Task: estimate the optPBE-vdW result for 1T'-MoTe2 (applied [001]–[010] shear of +2.25%).
Answer: theoretical band gap 0.00 eV
In the lab, MoTe2 (P21/m) shows a band gap of 0.01 eV (film, 1 layer, Arrhenius fit of resistance near charge neutrality).

Task: estimate the HSE06 hybrid DFT result for Sn3Te4 (tin telluride) (space group P21/c, no. 14).
Answer: theoretical band gap 0.00 eV